Simulation summary

1. ordered Cd$_{0.5}$Hg$_{0.5}$S (space group P3m1): LDA V/N 24.4 A^3/atom
2. AgCoCu (space group P3m1): PBE V/N 13.7 A^3/atom
3. Ge$_{6}$SiSn$_{5}$ (space group P31m): PET-OMat-S (machine-learned potential) V/N 28.4 A^3/atom
4. TmNi8P5 (space group Pmmn): PBE V/N 12.4 A^3/atom
5. ZnSiO3 (space group R32), -1% biaxial strain in the (0001) plane: SevenNet-l3i5 (machine-learned potential) V/N 9.1 A^3/atom; vs experimental value: unstrained ZnSiO3 (C2/c): volume 11.05 Å³/atom (diffraction)
6. In2GaAsSb2 (space group P3m1): PBE V/N 32.0 A^3/atom
7. TaHf2NbC4 (space group Pmmm): PBEsol V/N 12.3 A^3/atom
8. BaO$_{6}$SrTi$_{2}$ (space group P4/mmm): PBEsol V/N 12.2 A^3/atom
9. Co$_{3}$Mn$_{4}$O$_{8}$ (space group C2/m): PBE+U V/N 11.0 A^3/atom
10. SSnTe (space group P3m1), +2% strain applied along the [0001] axis: r2SCAN+D3(BJ) V/N 27.7 A^3/atom
11. NiRu$_{2}$ (space group P4/nmm), +2% (100) biaxial strain: r2SCAN V/N 13.0 A^3/atom
12. In5AlN6 (space group R3): SevenNet-l3i5 (machine-learned potential) V/N 15.1 A^3/atom